At the HSE06+D3(BJ) level, K4SrSe2F2 (P4/mmm) shows a calculated direct gap Eg,dir of 2.180 eV.
According to hybrid DFT (HSE06), CrMoO6 (Pm) (using the WMoO6 cell parameters) (remark: doubtful) has a calculated band gap of 1.79 eV.
At the DFT (LDA) level, FePd (Pm-3m) (remark: not the ground state) shows a mean atomic volume of 13.0 Å^3/atom.
According to DFT-PBE, Ge2InSbTe5 (Cm) ((100) biaxial strain, ε = +3%) has a distance from germanium to the furthest atom in its first coordination sphere of 3.499 Å and a (100) out-of-plane strain of -0.528 %.
At the DFT (LDA) level, TaMo3S8 (P-6m2) shows a near-Fermi-level density of states (DOS, window half-width ≈ 0.4 eV) of 0.175 states/eV per atom.
At the rev-vdW-DF2 level, Ge2GaSbTe5 (R3m) shows a ΔHf of -0.12 eV atom⁻¹.
According to DFT-PBE, RuIrCo2 (C2/m) (+0.8% [010] uniaxial strain) has a mean atomic volume of 12.7 Å^3/atom.
According to MACE-MPA-0 (machine-learned potential), L12 MgAg3 ((001) biaxial strain, ε = +1%) has a mean atomic volume of 18.2 Å^3/atom. Experimentally, unstrained MgAg3 (Pm-3m) has a volume of 17.34 Å³/atom (diffraction).
According to DFT (LDA), TaH2 (Fm-3m) (remark: without LO-TO splitting) has a highest Γ-point phonon frequency of 1339 cm⁻¹.
At the rVV10 level, MnNiCl2Br2 (C2/m) shows a net magnetization of 1.17 μB/atom.
According to DFT-PBEsol, a 2D form of TiSSe (using the MoSSe cell parameters) (remark: doubtful) has a workfunction of 5.66 eV.
At the PBE+D3(BJ) level, rhombohedral Sb2Se3 shows a mean atomic volume of 26.3 Å^3/atom. As measured, Sb2Se3 (Pnma) has a volume of 27.09 Å³/atom (diffraction).
According to r2SCAN+rVV10, CuInAsCl (R3m) (remark: doubtful) has a mean Fermi velocity ⟨vF⟩ of 5.113 10⁵ m/s.
At the DFT-PBE level, Ta5Ni4Si4 (I4/m) shows a unit cell dimension a of 10.09 Å and a cell length c of 3.565 Å.
According to LDA (VWN), cubic double perovskite Sr2ZnMoO6 ((110) biaxial strain, ε = -3%) (remark: doubtful) has a conduction-band effective mass of 1.45 m_0.
According to DFT-PBE, rock-salt NaBr (Fm-3m) (-1.5% biaxial strain in the (111) plane) has a calculated direct gap Eg,dir of 4.090 eV. Experimentally, unstrained NaBr (Fm-3m) has a band gap of 7.1 eV.